According to GGA-PBEsol, Cu2SSe in P3m1 (-1.5% biaxial strain in the (0001) plane) has a strain along the (0001) plane normal of 0.992 %.

According to rigid-ion Morse (force field), magnesium orthosilicate in #164 ((10-10) in-plane biaxial strain of +3%) has a mean atomic volume of 11.2 Å3/atom. Measurements on unstrained Mg2SiO4 (Pnma) find a volume of 10.31 Å³/atom (77 K, diffraction).

According to SevenNet-l3i5+D3(BJ) (machine-learned potential), hafnium silicate in #115 has a mean atomic volume of 10.1 Å3/atom. In experiments on HfSiO4 (I41/amd), the volume is 10.73 Å³/atom (diffraction).

According to PET-MAD-S 1.6+D3(BJ) (machine-learned potential), HfO4Sn in #65 (uniaxial [001] strain of -2.4%) has a wavenumber of the lowest-lying optical phonon at the Brillouin zone centre (negative if imaginary) of 93.02 cm^-1.

At the GFN1-xTB (tight binding) level, Co4GeSi3 in #146 (uniaxial [0001] strain of +1.5%) shows a mean atomic volume of 11.6 Å3/atom.

At the PET-OMat-S (machine-learned potential) level, AuCuIn4Sn4 in #5 shows a modulus of rigidity (Hill average) of 13.10 GPa, a Young's modulus (Voigt–Reuss–Hill average) of 36.01 GPa, an isotropic Poisson ratio (VRH) of 0.375, a polycrystalline longitudinal elastic wave velocity vl of 2.874 km s⁻¹, an isotropic aggregate VS of 1.287 km s⁻¹ and a θD from the mean sound velocity of 147.6 K.

At the PET-OMAD-S+D3(BJ) (machine-learned potential) level, CdTe3Zn2 in #20 ((100) in-plane biaxial strain of +0.75%) shows a strain-induced change in total energy of 0.556 meV/atom and an average in-plane normal stress (+ tensile, − compressive) of 0.411 GPa.

At the PET-MAD-S 1.6 (machine-learned potential) level, Sr2HfTiO6 in P4/mmm (+1.5% uniaxial strain along [110], other dimensions held) shows a strain-induced change in total energy of 2.972 meV/atom and a σ (uniaxial, tension positive) of 4.780 GPa.

At the PBE0@PBE level, KBBF (KBe2BO3F2) in R32 (-1.5% biaxial strain in the (0001) plane) shows a calculated smallest valence-to-conduction band gap at the same k-point of 8.477 eV. Experimentally, unstrained KBe2BO3F2 (R32) has an optical gap of 9.7 eV (7 K, lowest).

At the GGA-PBEsol level, AlBiS3 in #161 shows a formation enthalpy of -0.70 eV atom⁻¹.

According to BLYP+D3(BJ), Bi3BrSe4 in #12 (uniaxial [010] strain of -1.6%) has a calculated E_gap of 1.12 eV.

According to Stillinger-Weber (force field), CdSeTeZn in #25 (-2.4% (100) biaxial strain, out-of-plane dimension fixed) has a wavenumber of the lowest-lying optical phonon at the Brillouin zone centre (negative if imaginary) of 97.19 cm^-1.

At the r²SCAN level, CoFeNi2 in P4mm shows a DOS within ~0.2 eV of EF of 0.726 states/eV per atom, a Fermi velocity averaged over the Fermi surface of 3.673 10⁵ m/s, a spin polarisation near the Fermi level of -65.27 % and a largest on-site spin moment of 2.906 μ_B.

According to LAK, SbB5N6 in Cm (on the lattice of AlB5N6) has a conduction-band effective mass of 1.09 m_0.

According to MACE-MPA-0 (machine-learned potential), B2 CoFe in #221 has a mean atomic volume of 11.7 Å3/atom. In the lab, it shows a volume of 11.66 Å³/atom (diffraction).

At the PET-MAD-S 1.6 (machine-learned potential) level, LaSr in #187 shows a wavenumber of the lowest-lying optical phonon at the Brillouin zone centre (negative if imaginary) of 44.46 cm^-1.

According to SevenNet-l3i5 (machine-learned potential), O5TiW in #31 has a modulus of rigidity (Hill average) of 53.52 GPa, a Young's modulus (Voigt–Reuss–Hill average) of 142.9 GPa, a frequency of the highest optical mode at Γ in the computed cell of 926.4 cm^-1, an isotropic Poisson ratio (VRH) of 0.335, a polycrystalline longitudinal elastic wave velocity vl of 6.294 km s⁻¹ and an isotropic aggregate VS of 3.136 km s⁻¹.

According to GGA-PBEsol, NaCl-type strontium telluride (+3% (001) biaxial strain, out-of-plane dimension fixed) has an average distance from each atom to its closest neighbor of 3.307 Å, a shortest bond length from Sr to its first coordination sphere of 3.307 Å and a longest Sr–X distance (X = first-shell neighbor) of 3.406 Å.

According to GGA-PBE, AsBiIn4P2 in #160 has a mean atomic volume of 30.3 Å3/atom.

At the rev-vdW-DF2 level, lead hafnate in #99 (remark: without LO-TO splitting) shows a maximum zone-center phonon frequency (no LO-TO splitting) of 561 cm^-1.

According to LDA, Co2SnZn in #123 (treated as non-magnetic) has a DOS within ~0.4 eV of EF of 0.717 states/eV per atom.

According to PET-MAD-S 1.6 (machine-learned potential), matlockite-type BaFI in P4/nmm (-0.75% uniaxial strain along [110]) has a mean atomic volume of 29.2 Å3/atom. In the lab, unstrained BaFI (P4/nmm) shows a volume of 28.74 Å³/atom (diffraction).

At the GGA-PBEsol level, GaIn4P3Sb2 in #160 ((0001) in-plane biaxial strain of +0.75%) shows a mean atomic volume of 28.1 Å3/atom.

According to PBEsol0, NaI in Fm-3m has a calculated E_gap of 5.15 eV. Experimentally, NaI (Fm-3m) has a band gap of 5.9 eV.